Calculated properties

LDA predicts that GeSi2O6 [C2, monoclinic] has a volume of 11.8 Å³/atom.

PBEsol predicts that Al4Ba [I4/mmm, tetragonal] (under uniaxial strain of -1.5% in the [001] direction) has a volume of 22.8 Å³/atom.

PET-OMAD-S (machine-learned potential) gives Sn2GeSi [P3m1] a volume of 27.6 Å³/atom.

PBE+D3(BJ) gives PtS2 [Pa-3, cubic] a volume of 16.5 Å³/atom. Experiment gives PtS2 (P-3m1) a volume of 18.26 Å³/atom (diffraction).

rVV10 predicts that Au5HCl4 [I4/mmm, tetragonal] has a volume of 24.3 Å³/atom.

PET-MAD-S 1.6+D3(BJ) (machine-learned potential) predicts that Na2CaH2Cl2 [P4/mmm] has a volume of 23.0 Å³/atom.

PET-OMat-S (machine-learned potential) predicts that SnInAg6 [P4/mmm, tetragonal] ((001) in-plane biaxial strain of +1%) has a volume of 19.3 Å³/atom.

PET-OMat-S (machine-learned potential) predicts that Hf2AlAuO6 [Pmm2, orthorhombic] (under an applied pressure of 5 GPa) has a volume of 13.0 Å³/atom.

PBEsol gives WSi [Cmmm, orthorhombic] a volume of 14.2 Å³/atom.

PBE+D3(BJ) predicts that Ga4In4SSe7 [P3m1, trigonal] has a volume of 26.4 Å³/atom.

PBE predicts that Cr2FeS2Se2 [C2/m, monoclinic] ((001) in-plane biaxial strain of +1.6%) has a volume of 17.8 Å³/atom.

PBEsol gives Ag2H2OSe [Pm, monoclinic] a volume of 14.6 Å³/atom.

PBE gives SiGe [R-3m, rhombohedral] a volume of 22.1 Å³/atom.

PET-MAD-S 1.6 (machine-learned potential) predicts that GaZn4InOs2 [R-3m, rhombohedral] has a volume of 14.7 Å³/atom.

PBEsol predicts that GeSiN2O [Cm, monoclinic] has a volume of 12.8 Å³/atom.

PBEsol predicts that Al4SbAs3 [P-43m, cubic] ((001) in-plane biaxial strain of +1.5%) has a volume of 24.8 Å³/atom.

GFN1-xTB (tight binding) predicts that Ni3CoSi4 [Pm, monoclinic] has a volume of 13.3 Å³/atom.

PBE+D3(BJ) predicts that Mn3VO8 [R-3m, rhombohedral] (under uniaxial strain of +1.5% in the [11-20] direction) has a volume of 11.0 Å³/atom.

PBEsol predicts that Ge3Si [R3m, rhombohedral] has a volume of 22.5 Å³/atom.

MACE-MPA-0 (machine-learned potential) predicts that PdNiAs [P-62m, hexagonal] has a volume of 14.3 Å³/atom.

PBE predicts that GaIn4Sb5 [Imm2, orthorhombic] (under uniaxial strain of -2.4% in the [001] direction) has a volume of 34.9 Å³/atom.

SevenNet-0 (machine-learned potential) predicts that Al8CuPtIr2 [C222, orthorhombic] has a volume of 15.8 Å³/atom.

MACE-MPA-0 (machine-learned potential) predicts that AlGa3N2P2 [P3m1, trigonal] has a volume of 15.6 Å³/atom.

SCAN gives VNb2TaN4 [R3m, rhombohedral] (under an applied pressure of 3 GPa) a volume of 10.2 Å³/atom.

GFN1-xTB (tight binding) gives AlB3As4 [Imm2, orthorhombic] (remark: doubtful: it relaxed to a cell whose proportions differ from the given one's by over 8%) a volume of 16.7 Å³/atom.

PET-OMat-S (machine-learned potential) gives Li3AuBr4 [I4/mmm] a volume of 22.4 Å³/atom.

PW91 predicts that TiCd2SiO6 [Fm-3m, cubic] has a volume of 10.5 Å³/atom.

PBEsol gives CdMg3N2I2 [Cmm2, orthorhombic] a volume of 22.0 Å³/atom.

PBEsol predicts that FePt [Pm-3m, cubic] (remark: not the ground state) has a volume of 13.8 Å³/atom. In the lab, FePt (P4/mmm) shows a volume of 13.70 Å³/atom (diffraction).

PW91 predicts that Si4C3Ge [P63mc, hexagonal] (under uniaxial strain of -4.5% in the [0001] direction) has a volume of 12.4 Å³/atom.

PBE predicts that PbSi3C4 [P3m1, trigonal] has a volume of 12.3 Å³/atom.

r2SCAN gives Ba2LaCu2TlO7 [Pmm2] (+1% uniaxial strain along [001]) a volume of 15.0 Å³/atom.